Simulation summary

PET-MAD-S 1.6 (machine-learned potential) predicts that c-BN has a Voigt–Reuss–Hill shear modulus of 369.2 GPa, a Young's modulus (Voigt–Reuss–Hill average) of 827.2 GPa, a single-crystal elastic constant C11 of 727.5 GPa, a single-crystal elastic constant C12 of 180.7 GPa, a single-crystal elastic constant C44 of 451.5 GPa and a Poisson's ratio (Hill) of 0.120. Experiment gives it a shear modulus of 409 GPa (cubic), a Young's modulus of 850 GPa (cubic, polycrystal, bulk, 100 nm indent depth, nanoindentation), a C11 of 820 GPa (cubic (c-BN)), a C12 of 190 GPa, a C44 of 480 GPa (cubic) and a Poisson's ratio of 0.12 (cubic, polycrystal, 298 K). SCAN predicts that KLaTiO4 [P4/nmm] has a calculated minimum direct band gap of 3.049 eV. In experiments on it, the band gap is 4.09 eV (powder).